Calculated properties

Formula, Space group, Functional, Volume [Å³/atom], lab value
CaMoNiP2, I-4m2, DFT-r2SCAN, 17.2, -
ZrTi5, #15, DFT-r2SCAN, 18.2, -
Ni2Pd6Pt, #12, DFT-r2SCAN, 14.2, -
ZrNiRhGa, #119, DFT-r2SCAN, 14.8, -
Er2OBr3, #12, r2SCAN+rVV10, 24.4, -
YAuSb, #194, DFT-r2SCAN, 24.6, -
Ba7Bi2AsO2, #139, r2SCAN+rVV10, 33.6, -
K2ReBrCl6, #1, r2SCAN+rVV10, 32.3, -
Rb12PuO7, R-3, r2SCAN+rVV10, 39.5, -
SrAg2In2, #139, DFT-r2SCAN, 25.4, -
Sc2Pt2Ga3Ge, Cm, DFT-r2SCAN, 16.8, -
YbY2Te3, #164, r2SCAN+rVV10, 29.2, -
CuCo2Br6, #15, r2SCAN+U+rVV10, 27.8, -
Ta3V3Ir2, #155, DFT-r2SCAN, 15.3, -
Ba2RuCuGa6, #166, DFT-r2SCAN, 22.0, -
Ba3PaPu2O9, #12, r2SCAN+U, 17.4, -
La2MgIr4P3, #115, DFT-r2SCAN, 17.5, -
K3Bi2(AsO4)3, #15, DFT-r2SCAN, 15.4, "volume 15.38 Å³/atom (293 K, diffraction)"
BiGaHfO5, #15, DFT-r2SCAN, 13.6, -
Ac2CoFeO6, P4/mmm, r2SCAN+U, 12.1, -
Cs4In2S5, #2, r2SCAN+rVV10, 34.3, -
Li3LaCe2S6, #12, DFT-r2SCAN, 22.8, -
Na2RaSi2O6, #4, DFT-r2SCAN, 14.6, -
CsRbFe2Br8, P-1, r2SCAN+U+rVV10, 37.7, -
KPu2Cl7, #65, r2SCAN+U, 32.9, -
Ca3PdSn3, #12, DFT-r2SCAN, 27.1, -
Y2Ga2GeSi, #38, DFT-r2SCAN, 20.1, -
Sc2MgRh4Ga, #166, DFT-r2SCAN, 15.2, -
Sc3ZrSi8, #25, DFT-r2SCAN, 16.8, -
TiNb2P, Cmcm, DFT-r2SCAN, 16.4, -
NiPtCrO6, P-31c, r2SCAN+U, 10.1, -
K3H2Cl, #164, r2SCAN+rVV10, 25.1, -